Calculated properties

- potassium scandium tin oxide (KScSn2O6) (space group P4/mmm, #123): GGA-PBEsol hole mass (harmonic mean over directions) 1.488 m_e
- In4Ga2As3Sb3 (space group Amm2), at 6 GPa: PET-MAD-S 1.6 (machine-learned potential) volume 22.5 Å³/atom
- galena (PbS) (space group Fm-3m): r2SCAN+rVV10 volume 26.2 Å³/atom [experimental value: volume 25.98 Å³/atom (200 K, diffraction)]
- Al3PAsSb (space group P3m1, #156): BLYP volume 25.7 Å³/atom
- BiCuSeO (space group P4/nmm, #129): PET-MAD-S 1.6 (machine-learned potential) volume 17.4 Å³/atom
- CuScCl2Br2 (space group Cm, #8): PBE+D3(BJ) mean distance from the Sc site to its 6 nearest neighbours 2.583 Å
- potassium sodium gallium arsenide (K2NaGaAs2) (space group Ibam, #72), (001) plane strained biaxially by -1%: PET-OMat-S (machine-learned potential) volume 28.0 Å³/atom [experimental value: unstrained K2NaGaAs2 (Ibam): volume 27.31 Å³/atom (diffraction)]
- WSeTe, two-dimensional structure: rev-vdW-DF2 (remark: doubtful) electron affinity 3.99 eV
- GeSiS2Se2 (space group C2, #5), C2 ordering, 67% unlike pairs: r²SCAN volume 25.3 Å³/atom
- Co2PBr (space group P-6m2, #187), (0001) plane strained biaxially by -1.5%: MACE-MPA-0 (machine-learned potential) volume 14.9 Å³/atom
- zirconium titanium nitride (ZrTi2N3) (space group C2/m, #12): CHGNet 0.3.0 (machine-learned potential) volume 10.5 Å³/atom
- potassium scandium titanium oxide (KScTi2O6) (space group I-42m, #121): HSE calculated smallest direct gap 3.499 eV